Compound & Symmetry & System & Theory & Remark & Result & experiment \\
\hline
AsGe$_2$SbTe$_5$ & P3m1 & - & rev-vdW-DF2 & - & lattice constant a 4.212 Å; cell parameter along the c axis 16.88 Å; density ρ 6.275 g/cm3; average nearest-neighbor distance ⟨d$_{NN}$⟩ 2.958 Å & - \\
ZnHgSeTe & P3m1 & - & Stillinger-Weber (force field) & without LO-TO splitting & highest-frequency Γ mode without LO–TO splitting 306 cm^-1 & - \\
silica (SiO$_2$) & Cc & +2% [010] uniaxial strain & PET-OMat-S (machine-learned potential) & - & average volume per atom 16 A^3/atom & unstrained SiO2 (Cc): volume 14.74 Å³/atom (diffraction) \\
GeO$_8$Si$_3$ & P3 & -0.5% (0001) biaxial strain & PBE0@PBE & - & theoretical minimum vertical band gap 7.576 eV & - \\
GeO$_6$SnZn$_2$ & R3 & -2% (0001) biaxial strain & PBE & - & lattice constant a 5.110 Å; cell parameter along the c axis 14.31 Å; density ρ 6.434 g/cm3; average nearest-neighbor distance ⟨d$_{NN}$⟩ 1.957 Å; shortest Zn nearest-neighbour distance 2.002 Å; maximum first-shell bond length around zinc 2.263 Å & - \\
CdHgCl4 & C2/m & - & RPBE & - & theoretical minimum vertical band gap 2.786 eV & - \\
Pb$_5$STe$_4$ & I4/mmm & under 2 GPa & SCAN & - & theoretical minimum vertical band gap 0.500 eV & - \\
In$_2$MgO$_6$Zn$_2$ & R3m & (0001) in-plane biaxial strain of +2.4%, no out-of-plane cell relaxation & PBE & - & effective mass of electrons 0.16 m_0 & - \\
CdMoO6Te & - & sheet & HSE06@PBE & - & electron affinity χ 4.2 eV & - \\
Chevrel-phase InMo$_6$Se$_8$ & - & - & GFN1-xTB (tight binding) & - & average volume per atom 20 A^3/atom & - \\
LiTi8O13 & R-3 & at 4 GPa & PBEsol & - & N(E) within ~0.4 eV of E$_F$ 0.288 states/eV per atom & - \\
SrCaZr2O6 & P4/mmm & - & r2SCAN & - & theoretical minimum vertical band gap 4.211 eV & - \\
AlBN$_2$ & Pmmn & - & rev-vdW-DF2 & - & effective mass of electrons 0.59 m_0 & - \\
AlB2-type YB2 & P6/mmm & - & PBE & - & lattice constant a 3.296 Å; cell parameter along the c axis 3.854 Å; density ρ 5.062 g/cm3; average nearest-neighbor distance ⟨d$_{NN}$⟩ 2.171 Å; shortest B nearest-neighbour distance 1.903 Å; maximum first-shell bond length around boron 1.903 Å & a = 3.3 Å (AlB2 type), density 5.05 g/cm³ (AlB2 type, calculated from lattice parameters) \\
BrCl$_3$K$_4$ & R$\bar{3}$m & (0001) in-plane biaxial strain of +3%, no out-of-plane cell relaxation & PBEsol & - & static dielectric constant 6 & - \\
B2 CuZr & - & +1% [110] uniaxial strain & PBEsol & - & N(E) within ~0.2 eV of E$_F$ 1.364 states/eV per atom; average Fermi velocity 2.969 10⁵ m/s; E(ε) − E(0) 0.333 meV/atom; stress along the uniaxial loading direction (positive for tension) 0.634 GPa & - \\